DFT results

Task: estimate the r2SCAN result for Yb2V2O7 (Fd-3m).
Answer: V/N 11.2 A^3/atom

Task: estimate the r2SCAN result for triclinic Ba₁₈Bi₁₁O₄₄(PO₄) (P1).
Answer: bulk modulus B 50 GPa

Task: estimate the r2SCAN result for Na3Ge3TaSi2O14 (P321).
Answer: magnetic moment per atom 0.00 μB/atom

Task: estimate the r2SCAN+rVV10 result for monoclinic ZnInAsTe (Cc).
Answer: bulk modulus B 55 GPa

Q: What does r2SCAN+rVV10 give for triclinic Mg₃Cd₂Be₅Te₁₀ (P1)?
A: The density is 4.87 g/cc, the energy relative to competing phases is 36 meV atom⁻¹ and the cohesive energy is 3.24 eV/atom.

Task: estimate the r2SCAN result for orthorhombic Sc₃Os₂Si₃ (Cmcm).
Answer: density 7.37 g/cc, energy relative to competing phases 9 meV atom⁻¹, cohesive energy 6.17 eV/atom and density of states at the Fermi level 0.35 per eV per atom

Task: estimate the r2SCAN+rVV10 result for Mn3V2O10 (C2/m).
Answer: V/N 13.5 A^3/atom

Q: What does HSE06 give for monoclinic Cs₂Cu₂TiSnO₆ (P2/c)?
A: The calculated direct band gap is 2.80 eV and the calculated band gap with SOC is 2.54 eV.

Q: What does r2SCAN give for the (112̄1) surface of trigonal BaSrMn₂O₆ (P31m)?
A: The surface formation energy is 1.20 J/m².

Q: What does an optimally tuned hybrid (PBE-based) give for triclinic Mg₇Ge₉O₂₄ (P1)?
A: The optimally tuned short-range exact-exchange fraction is 31.6 % and the Wannier function spread (tuning orbital) is 6.18 Å².

Q: What does r2SCAN give for cubic Ni₂HfGa (Fm3̄m)?
A: The density is 11.11 g/cc, the energy relative to competing phases is 56 meV atom⁻¹, the cohesive energy is 5.18 eV/atom and the density of states at the Fermi level is 0.68 per eV per atom.

Task: estimate the r2SCAN result for Mg3Pt5B (Pmc21).
Answer: enthalpy of formation -0.72 eV/atom

Q: What does r2SCAN give for orthorhombic La₃ThO₆I (Cmcm)?
A: The mean specific surface energy of the Wulff polyhedron is 0.46 J/m², the largest {hkl} Wulff area fraction is 60 %, the Wulff shape flatness is 1.48, the Wulff shape elongation is 1.62, the sphericity Ψ of the equilibrium particle shape is 0.80 and the E_f of a 5 nm nanoparticle is -3.521 eV/atom.

Q: What does r2SCAN give for trigonal Sc₂ThN₃ (P3̄m1)?
A: The magnetic moment per atom is 0.00 μB/atom.

Q: What does r2SCAN+rVV10 give for tetragonal Zr₂N (I4₁/amd)?
A: The V/N is 16.3 A^3/atom.

Q: What does r2SCAN+rVV10 give for orthorhombic SrGaSbO (Pnma)?
A: The V/N is 24.6 A^3/atom.

Task: estimate the r2SCAN result for K2Si2O5 (Cmme).
Answer: calculated band-gap energy 4.89 eV

Experimentally, LiCrO2 (R-3m) has an ordered moment of 2.68 μB (for Cr, neutron diffraction).
Task: estimate the r2SCAN+U result for layered LiCrO₂.
Answer: maximum local moment m_max 2.41 μB, μ0M 0.00 T and energetic preference for ferromagnetism over the lowest-lying alternative ordering -45 meV per magnetic atom

Task: estimate the r2SCAN result for tetragonal RbUN₂F (P4/mmm).
Answer: bulk modulus B 117 GPa

Task: estimate the r2SCAN+rVV10 result for the (310) surface of tetragonal Ca₄LaAsSe₄ (I4/m).
Answer: surface formation energy 0.60 J/m²

Q: What does r2SCAN give for GdAg4Ir3(SO4)8 (C2/m)?
A: The V/N is 13.1 A^3/atom.

Q: What does HSE06 give for tetragonal Zn₂GeS₄ (I4̄2m)?
A: The calculated band-gap energy is 3.62 eV.

Task: estimate the r2SCAN result for monoclinic LiIrO₃ (C2/m).
Answer: enthalpy of formation -1.23 eV/atom

Task: estimate the HSE06 result for monoclinic Tb₁₉As₇Se₁₈ (Cm) (remark: 4f levels left out).
Answer: calculated band-gap energy 0.77 eV